formula; space group; system; method; net magnetization [μ_B/atom]; experiment
Co₃Cu₃FeNb; P-4m2; ε_[001] = -3.6%, uniaxial; PBEsol; 0.56; -
Al₂O₆TiY; P-3m1; -; PW91; 0.10; -
Fe₂Pd₃Pt₃; P4mm; -; PBE; 1.07; -
antiperovskite CGaMn₃; -; -; r2SCAN; 1.94; saturation moment per atom 0.6622 μB (powder, in a saturating field, 4.2 K, high-field magnetisation)